PET-OMat-S (machine-learned potential) run on AgScAs₂ (#129) finished: formation enthalpy = -0.6 eV per atom
PBEsol+DMFT run on Ni2Si (P-62m), In substituting for Si (11-fold site), 1 in 9 finished: maximum dynamically screened moment of a d shell in the paramagnetic state = 0.045 μB, largest instantaneous d-shell magnetic moment = 0.977 μB
HISS+SOC run on IrPt (P4/nmm), (100) surface, 9.6 Å film (remark: doubtful: it includes the strain energy of another functional's geometry) finished: specific surface energy = 2.8 J/m2
r²SCAN run on TaSnPt2Se8 (Pm), sheet, 1 layer finished: WF = 5.1 eV
r²SCAN run on Na2CS3 (C2/c), neutral C vacancy, 36-atom cell finished: average nearest-neighbor outward relaxation at the defect site = -0.343 Å, largest atomic shift in the host crystal = 1.068 Å
vdW-DF3-opt1 run on AuCs₃Ge₄(100) slab (#59), 17.8 Å thick film finished: valence band maximum below the vacuum level = 2.7 eV
HLE16 run on Fe₂BaP₂O₈ (#148) finished: largest local magnetic moment (spin contribution) = 3.639 μB [experiment: ordered moment = 5 μB (for Fe, powder neutron diffraction)]
MS2 run on MgCaLiNaBr₆ (#146) finished: theoretical band gap = 5.1 eV